Calculated properties

We ran DFT (PBE) on FGaMnO5Sr2 in Pmmm (+1.5% shear, axes [100] and [001]) (remark: not the ground state) and found that its maximum atom-resolved spin moment is 2.575 Bohr magnetons.
When N2SiZn in R-3m (+5.4% shear, axes [0001] and [11-20]) is calculated with DFT (PBE), the CBM effective mass is 0.37 m_0.
We ran Tersoff (force field) on GeSi2 in P-3m1 ((0001)-plane biaxial strain: +2.4%) and found that its strain energy per atom is 14.79 meV per atom and its half-trace of the in-plane stress tensor (compression negative) is 4.572 GPa.
We ran r2SCAN meta-GGA on gamma-N4Si3 in Fd-3m (remark: doubtful: it includes the strain energy of another functional's geometry) and found that its formation energy from the elements is -1.06 eV/atom. Measurements on it find a formation enthalpy of -776 kJ/mol (powder, oxide melt drop solution calorimetry).